DFT results

When Y3Ir7Ni2 in C2/m is calculated with r²SCAN, the cell length a is 9.100 Å, the lattice parameter b is 5.254 Å and the length of lattice vector c is 8.935 Å.
We ran r²SCAN on Cd substituting for Zn in ilmenite-type ZnTiO3 in R-3 (1 in 8) and found that its cell length a is 5.097 Å, its length of lattice vector c is 13.99 Å, its doped-site bond distance d_avg, averaged over the 6 nearest neighbours is 2.254 Å and its lattice volume change on a per-atom basis is 1.861 %.
When a zinc-for-gallium substitution in Zr4GaAl in P4/mcc (1 out of 4) is calculated with r²SCAN, the cell length a is 6.768 Å, the length of lattice vector c is 5.414 Å, the doped-site bond distance d_avg, averaged over the 10 nearest neighbours is 2.853 Å and the lattice volume change on a per-atom basis is -0.093 %.
We ran r²SCAN on Cu substituting for Pd in BaPdAg2In4 in R-3m (1 in 4) and found that its cell length a is 4.681 Å, its length of lattice vector c is 31.10 Å, its doped-site bond distance d_avg, averaged over the 8 nearest neighbours is 2.872 Å and its lattice volume change on a per-atom basis is -0.195 %.
We ran r²SCAN on NbAuAl in P63/mmc and found that its cell length a is 4.434 Å and its length of lattice vector c is 5.877 Å.
When a vanadium-for-titanium substitution in TiMoGe4 in C2/m (1 out of 6) is calculated with r²SCAN, the cell length a is 8.971 Å, the lattice parameter b is 3.310 Å, the length of lattice vector c is 6.682 Å, the doped-site bond distance d_avg, averaged over the 10 nearest neighbours is 2.715 Å and the lattice volume change on a per-atom basis is -0.802 %.
We ran PBEsol on Au substituting for Cu (next to 2 Cu, 6 Ni and 4 Sn) in Ni3Cu3Sn2 in Pmmm (1 in 12) and found that its cell length a is 3.768 Å, its lattice parameter b is 3.800 Å, its length of lattice vector c is 7.391 Å, its doped-site bond distance d_avg, averaged over the 12 nearest neighbours is 2.710 Å and its lattice volume change on a per-atom basis is 1.571 %.
When SbGaTe3 in P21/m is calculated with HSE06+D3, the cell length a is 6.831 Å, the lattice parameter b is 4.229 Å, the length of lattice vector c is 11.79 Å, the theoretical density is 5.673 g/cc, the ⟨dNN⟩ is 2.659 Å and the cell angle beta (conventional cell) is 99.32 degrees.
We ran PBEsol on BaAg2Te2 in Pnma and found that its cell length a is 10.81 Å, its lattice parameter b is 4.576 Å, its length of lattice vector c is 11.63 Å, its theoretical density is 7.026 g/cc, its ⟨dNN⟩ is 2.907 Å and its minimum nearest-neighbour distance is 2.761 Å. Measurements on BaAg2Te2 (Pnma) find a = 10.89, b = 4.608, c = 11.813 Å (on the paper's own axes).
We ran HSE06 on La2LuScO6 in P-6m2 and found that its cell length a is 3.781 Å, its length of lattice vector c is 12.58 Å, its theoretical density is 6.329 g/cc, its ⟨dNN⟩ is 2.175 Å and its minimum nearest-neighbour distance is 2.013 Å.
When TeP2O6F2 in P-3 is calculated with HSE06+D3, the cell length a is 5.213 Å, the length of lattice vector c is 6.813 Å, the theoretical density is 3.351 g/cc, the ⟨dNN⟩ is 1.574 Å and the mean interlayer spacing ⟨d⟩ is 6.813 Å.
When RbKFe2Se4 in C2 is calculated with HSE06, the cell length a is 7.577 Å, the lattice parameter b is 12.11 Å and the length of lattice vector c is 5.810 Å.